monoclinic Mg3CdZn2O6 in Cm, monoclinic, -2% equibiaxial strain in (001) by PBEsol => average volume per atom 12 Å³ per atom
rhombohedral Al2RuFeO6 in R3, rhombohedral by PBEsol (remark: doubtful) => average volume per atom 9 Å³ per atom
cubic pyrochlore yttrium pyrogermanate, under uniaxial strain of +1.2% in the [111] direction by r2SCAN => average volume per atom 11 Å³ per atom; vs experiment: unstrained Y2Ge2O7 (P41212): volume = 13.02 Å³/atom (diffraction)
trigonal Hf2MoCN2 in P3m1, trigonal, -1% equibiaxial strain in (0001) by PBEsol => average volume per atom 11 Å³ per atom
tetragonal HfTiN2 in P4/mmm, tetragonal, +3% equibiaxial strain in (001) by LAK => average volume per atom 11 Å³ per atom
InGaO3 in R3c, +3% uniaxial strain along [0001] by r2SCAN => average volume per atom 11 Å³ per atom; vs experiment: unstrained InGaO3 (P63/mmc): volume = 11.42 Å³/atom (diffraction)
cubic BeY3PS4 in P-43m, cubic by PET-OMat-S (machine-learned potential) => average volume per atom 23 Å³ per atom
Ni3Ag2CuSn2 in Pmm2, +1% biaxial strain in the (001) plane by r2SCAN => average volume per atom 15 Å³ per atom
SrCaCd2O4 in P4/mmm by PBE => average volume per atom 16 Å³ per atom
orthorhombic Re3B in Cmcm, orthorhombic, at 6 GPa by PBE => average volume per atom 12 Å³ per atom; vs experiment: Re3B (Cmcm) at ambient pressure: volume = 12.21 Å³/atom (diffraction)
TiGe in F-43m by MS2 => average volume per atom 25 Å³ per atom
orthorhombic LaTaN2O in Fmmm, orthorhombic, under uniaxial strain of +2% in the [010] direction by r2SCAN => average volume per atom 13 Å³ per atom
orthorhombic GaAlBP3 in C222_1, orthorhombic by PET-OMat-S (machine-learned potential) => average volume per atom 17 Å³ per atom
rutile germanium dioxide in P4_2/mnm, tetragonal by optB88-vdW => average volume per atom 10 Å³ per atom; vs experiment: volume = 9.26 Å³/atom (diffraction)
tetragonal CdHgBr4 in P-4m2, tetragonal, +2% equibiaxial strain in (001) by PBE+D3 => average volume per atom 34 Å³ per atom
trigonal Cu2SbBr in P3m1, trigonal, at 0.5 GPa by PBE+D3(BJ) => average volume per atom 23 Å³ per atom
1T-tantalum diselenide in P-3m1, trigonal, -0.75% equibiaxial strain in (0001) by r2SCAN+rVV10 => average volume per atom 22 Å³ per atom; vs experiment: unstrained TaSe2 (P63/mmc): volume = 21.67 Å³/atom (diffraction)
orthorhombic Ta2Mo3Co3 in Amm2, orthorhombic by PET-OMAD-S (machine-learned potential) => average volume per atom 14 Å³ per atom
tetragonal MnAu2 in I4/mmm, tetragonal, +1.6% equibiaxial strain in (001) by optB86b-vdW => average volume per atom 17 Å³ per atom
orthorhombic TiNbO4 in Imm2, orthorhombic by PBE => average volume per atom 18 Å³ per atom
cubic KLaZrNbO6 in F-43m, cubic, at 10 GPa by SevenNet-0 (machine-learned potential) => average volume per atom 13 Å³ per atom
KBiTi2O6 in I-42m by r2SCAN => average volume per atom 12 Å³ per atom
CsCl-type nickel monoaluminide by PBE => average volume per atom 12 Å³ per atom; vs experiment: volume = 11.96 Å³/atom (diffraction)
WMoSe4 in Pmmn, +0.5% biaxial strain in the (010) plane by PBE+D3(BJ) => average volume per atom 20 Å³ per atom
cubic LiMg2Pt in Fm-3m, cubic, +1% equibiaxial strain in (001) by revPBE => average volume per atom 17 Å³ per atom
K3NaS2O8 in P-3m1, -1.2% biaxial strain in the (10-10) plane by PBEsol => average volume per atom 14 Å³ per atom; vs experiment: unstrained K3NaS2O8 (P-3m1): volume = 14.59 Å³/atom (diffraction)
GeTaCSn in Pmm2 by MACE-MPA-0 (machine-learned potential) (remark: doubtful: it relaxed to a cell whose proportions differ from the given one's by over 8%) => average volume per atom 20 Å³ per atom
orthorhombic RuIr2Ni3Si3 in Amm2, orthorhombic by PBEsol => average volume per atom 12 Å³ per atom
InGaN2 in P-4m2 by PET-OMat-S (machine-learned potential) => average volume per atom 14 Å³ per atom
monoclinic Co3NiSi8 in C2/m, monoclinic, +1% equibiaxial strain in (001) by PBEsol => average volume per atom 13 Å³ per atom
In2O3 in Pbcn by SevenNet-0 (machine-learned potential) => average volume per atom 13 Å³ per atom; vs experiment: In2O3 (R-3c): volume = 12.61 Å³/atom (diffraction)
AlGa3As4 in P1, Cm order with 42% unlike pairs by LDA => average volume per atom 22 Å³ per atom